First-principles data

triclinic Si5C4Ge (P1) / PET-OMat-S (machine-learned potential) / volume: 13 Å3/atom
rhombohedral TiNbCN (R3m), (11-20) surface plane, film 6.2 angstroms in thickness / PBE / calculated VBM–CBM gap: 0.0 eV
MnP-type NiSi, (100) surface plane, film 5.1 angstroms in thickness / PBEsol / nearest-neighbor distance averaged over all atoms: 2.256 Å / slab thickness between the outermost nuclei: 4.096 Å / shortest interatomic distance d_min: 2.242 Å
PdSe2 (Pa-3) / LDA / volume: 19 Å3/atom [measured: PdSe2 (Pbca): volume 21.20 Å³/atom (diffraction)]